DFT results

Within PBEsol, ZrHf3C2N2 [Pm] (uniaxial strain ∥ [001]: -0.5%) is found to have an average volume per atom of 11.9 Å3/atom.
Within SevenNet-l3i5 (machine-learned potential), Cd5SeTe4 [I4/mmm] (uniaxial strain ∥ [110]: -1%) is found to have an average volume per atom of 27.8 Å3/atom.
Si5C4Ge [Imm2] was studied in PBEsol, where its average volume per atom equals 11.9 Å3/atom.
Co7Mo3Ti3 [R3m] (+0.75% (11-20) biaxial strain) was studied in PBEsol, where its average volume per atom equals 12.4 Å3/atom.
In experiments on CaF2 (Fm-3m), the volume is 13.59 Å³/atom (diffraction). fluorite calcium difluoride was studied in PBE, where its average volume per atom equals 13.9 Å3/atom.
Within PBE, ZnHgSeTe [R3m] is found to have an average volume per atom of 30.4 Å3/atom.
Sn3SiC4 [P-43m] (P-43m order) was studied in PBE, where its average volume per atom equals 14.7 Å3/atom.
Measurements on PbSnO3 (Fd-3m) find a volume of 15.39 Å³/atom (diffraction). cubic perovskite lead metastannate was studied in SevenNet-0 (machine-learned potential), where its average volume per atom equals 14.0 Å3/atom.
In the lab, unstrained SiO2 (P6222) shows a volume of 13.23 Å³/atom (diffraction). SiO2 [P6222] (-1.5% biaxial strain in the (0001) plane) was studied in PBEsol, where its average volume per atom equals 13.7 Å3/atom.
Within rVV10, ReTaSe3Te [P3m1] is found to have an average volume per atom of 23.1 Å3/atom.
Cr4MgCaO8 [Pmmn] was studied in PBE+U, where its average volume per atom equals 11.7 Å3/atom.
W3Sb7 [Im-3m] was studied in PBEsol, where its average volume per atom equals 21.8 Å3/atom.
Within PET-OMat-S (machine-learned potential), NiCoHfSi2 [I-4m2] is found to have an average volume per atom of 13.4 Å3/atom.
Within PBE+D3(BJ), VWS2Se2 [P3m1] (-2% (0001) biaxial strain) is found to have an average volume per atom of 17.7 Å3/atom.
LaPd2Si2 [I4/mmm] was studied in PET-MAD-S 1.6 (machine-learned potential), where its average volume per atom equals 18.2 Å3/atom.
Experiment gives InAs (F-43m) a volume of 27.79 Å³/atom (diffraction). Within BLYP, InAs (indium monoarsenide) [P63/mmc] is found to have an average volume per atom of 26.4 Å3/atom.
CdCTe2 [R3m] was studied in LDA, where its average volume per atom equals 23.3 Å3/atom.
Within PET-OMat-S (machine-learned potential), RhHfGe [P-62m] (-1% (0001) biaxial strain) is found to have an average volume per atom of 16.5 Å3/atom.
ZnPbSeTe [R3m] was studied in PET-OMat-S (machine-learned potential), where its average volume per atom equals 29.3 Å3/atom.
Within PBE, Mo2TiSi2C5 [R3m] is found to have an average volume per atom of 11.9 Å3/atom.
As measured, BaS2 (C2/c) has a volume of 29.04 Å³/atom (diffraction). Within PBEsol, BaS2 (barium disulfide) [C2/c] is found to have an average volume per atom of 28.2 Å3/atom.
GaAlP2 [P-4m2] (+1.5% uniaxial strain along [100]) was studied in rSCAN, where its average volume per atom equals 20.5 Å3/atom.
Within LDA, AlGa2YN4 [Pm] (uniaxial strain ∥ [100]: +1.6%) is found to have an average volume per atom of 12.5 Å3/atom.
Experiment gives unstrained Te (P3121) a volume of 34.00 Å³/atom (diffraction). trigonal tellurium (-2% (0001) biaxial strain) was studied in PBE+D3(BJ), where its average volume per atom equals 31.0 Å3/atom.